Within rev-vdW-DF2, an atomically thin sheet of AlCr3O4Cl4 (space group Amm2) (1 layer thick) is found to have an ionization potential of 5.84 eV.
Within DFT-PBE, an atomically thin sheet of ordered W0.5Mo0.5S2 is found to have an electron affinity of 4.15 eV.
Within MACE-MPA-0 (machine-learned potential), TaLi4KO5 (space group P-1) is found to have a formation energy of -2.40 eV/atom.
Within PBE+D3(BJ), ordered HfS0.5Se1.5 (space group C2/m) is found to have a formation energy of -1.42 eV/atom.
VNb2ScB4 (space group Amm2) was studied in RPBE, where its density of states within about 0.2 eV of the Fermi level equals 0.468 states/eV per atom.
Within DFT-PBEsol, arsenic at the carbon position (As(C)) (site 6 of 6) in TiSiC2 (space group P3m1) (1 of 18 replaced) is found to have a lattice constant a of 3.194 Å, a lattice constant c of 16.17 Å, a mean distance from the doped site to its 4 nearest neighbours of 2.437 Å and a change in volume per atom of 2.847 %.
Al3Ga3AsP2Sb3 (space group P31m) was studied in PET-MAD-S 1.6+D3(BJ) (machine-learned potential), where its longitudinal speed of sound in a polycrystal equals 5.019 km/s, its transverse speed of sound in a polycrystal equals 2.815 km/s and its elastic Debye temperature equals 320.9 K.
Within DFT-PBE, PdPtSi2 (0 1 0) (space group Pmc2_1) (5.9 Å thick) is found to have a work function of 4.99 eV.
Within r2SCAN+D4+SOC, a neutral selenium vacancy defect (Vac(Se)) (site 1 of 3) in ordered In0.5Ga0.5S0.25Se0.75 (space group P3m1) (+1% biaxial epitaxial strain on (0001) (ordered-phase indexing), 32-atom simulation cell, elemental phases as reference) (remark: doubtful: it includes the strain energy of another functional's geometry) is found to have a formation energy of 2.37 eV.
A neutral fluorine vacancy defect (Vac(F)) (site 2 of 3) in InBF4 (space group Pnma) (24-atom cell, μ_i = μ_i(pure element)) was studied in DFT-r2SCAN, where its formation energy equals 6.06 eV.
Within DFT (LDA), ordered In0.2Ga0.8As0.6Sb0.4 (0 1 0) (space group Cm) (6.3 Å thick) (remark: doubtful: it includes the strain energy of another functional's geometry) is found to have a surface energy of 0.70 J/m2.
Within DFT-PBEsol, a neutral silicon antisite on the palladium site (Si(Pd)) in Pd2Si (space group I4/mmm) (biaxial ε_∥ = +1.5% on (001), 24 atoms/cell) is found to have a density of states within about 0.4 eV of the Fermi level of 0.453 states/eV per atom.
Within MACE-MPA-0 (machine-learned potential), the neutral hydrogen interstitial (H(i)) in B2 AlNi (space group Pm-3m) (supercell size: 32 atoms, chemical potential limit: Ni-rich) is found to have a formation energy of 0.71 eV.
Within DFT-PBE, IrWO4 (0 1 0) (space group Cmmm) (6.7 Å thick) is found to have a density of states within about 0.2 eV of the Fermi level of 0.806 states/eV per atom.
Within SCAN, AlGaInSb3 (11-20) (space group P3m1) (8.9 Å thick) is found to have an ionization potential of 4.81 eV.
ordered GeS0.5Se0.5 (0 1 0) (space group Cm) (7.7 Å thick) was studied in DFT (LDA), where its ionization potential equals 5.28 eV. Measurements on GeS0.5Se0.5 (alloy, Pnma) find an ionisation energy of 5.6 eV (XPS).